Calculated properties

| crystal | space group | case | method | remark | result | experiment |
|---|---|---|---|---|---|---|
| cubic SrTiO3 | - | +1% biaxial strain parallel to (111) | GW (G0W0@LDA) | - | calculated lowest direct bandgap 3.536 eV | unstrained SrTiO3 (perovskite, Pm-3m): smallest direct gap = 3.75 eV (ellipsometry) |
| InGa2AlSb4 | R3m | -3% uniaxial strain along [11-20] | MACE-MPA-0 (machine-learned potential) | - | V/N 31 Å³ per atom | - |
| rhombohedral InGaAl2O6 | R3, rhombohedral | -3% axial strain in the [11-20] direction | GGA-PBE | - | electron effective mass m* 0.30 m₀ | - |
| trigonal MgCuZn4O6 | P3m1, trigonal | - | GGA-PBE | doubtful | electronic density of states near the Fermi level (within about 0.4 eV) 0.247 states/eV per atom; degree of spin polarisation around EF -31.63 % | - |
| hexagonal ordered W0.8Mo0.2N | P-6m2, hexagonal | -1.6% biaxial strain parallel to (0001) | GGA-PBEsol | - | lattice parameter a 2.801 angstrom; lattice constant c 14.53 angstrom; D_calc 15.16 g/cc; mean nearest-neighbour distance 2.163 angstrom; smallest first-neighbour distance of tungsten 2.138 angstrom; maximum first-shell bond length around tungsten 2.180 angstrom | - |
| hexagonal ZrN | P6_3/mmc, hexagonal | - | DFT-LDA | - | electronic density of states near the Fermi level (within about 0.2 eV) 0.256 states/eV per atom | - |
| TaRu3O8 | Cmmm | - | GGA-PBEsol | - | electronic density of states near the Fermi level (within about 0.4 eV) 0.572 states/eV per atom | - |
| MnFeNi6 | P4/mmm | - | WC | - | net magnetization 1.2 μB/atom | - |